Computed values

NaBeAs (sodium beryllium arsenide) (P4/nmm) was studied in DFT (r2SCAN), where its volume equals 17.2 Å³/atom. Experiment gives NaBeAs (P63/mmc) a volume of 18.85 Å³/atom (diffraction).

Within DFT (r2SCAN), Ca$_{2}$LaTaO$_{6}$ (calcium lanthanum tantalum oxide) (P2$_{1}$) is found to have a volume of 13.6 Å³/atom.

Within DFT (r2SCAN), CeOs2RhB2 (Cmmm) is found to have a volume of 13.4 Å³/atom.

Mg$_{2}$P$_{4}$SiSn (I-4) was studied in hybrid DFT (HSE06), where its volume equals 22.8 Å³/atom.

Within DFT (r2SCAN), the Hf-Zr compound HfZr (P-6m2) is found to have a volume of 22.9 Å³/atom.

Within DFT (r2SCAN), Sr$_{3}$Al$_{2}$O$_{6}$ (strontium aluminum oxide) (R3) is found to have a volume of 15.4 Å³/atom.

Within DFT (r2SCAN), Nd$_{3}$Te$_{2}$ (neodymium telluride) (Pnma) is found to have a volume of 31.9 Å³/atom.

Within r2SCAN+rVV10, La$_{2}$O$_{2}$Se (P-3m1) is found to have a volume of 20.6 Å³/atom. As measured, La2O2Se (P-3m1) has a volume of 20.44 Å³/atom (diffraction).

Within r2SCAN+rVV10, Rb$_{2}$Te$_{5}$ (rubidium telluride) (C2/m) is found to have a volume of 38.9 Å³/atom.

GaSiO3 (I41/a) was studied in DFT (r2SCAN), where its volume equals 15.7 Å³/atom.

Sc2Ge3O9 (P63/mcm) was studied in DFT (r2SCAN), where its volume equals 13.0 Å³/atom.

Cu$_{3}$V$_{2}$O$_{8}$ (copper vanadium oxide) (P-1) was studied in hybrid DFT (HSE06), where its volume equals 12.8 Å³/atom. Experiment gives Cu3V2O8 (P-1) a volume of 11.98 Å³/atom (diffraction).

Within DFT (r2SCAN), Hf1 O6 Pr1 Sb1 (P312, no. 149) is found to have a volume of 14.2 Å³/atom.

TiCu3Al (R-3m) was studied in DFT (r2SCAN), where its volume equals 13.2 Å³/atom.

La2NBr (P63/mmc) was studied in DFT (r2SCAN), where its volume equals 23.4 Å³/atom.

PSY$_{2}$ (R-3m) was studied in r2SCAN+rVV10, where its volume equals 21.9 Å³/atom.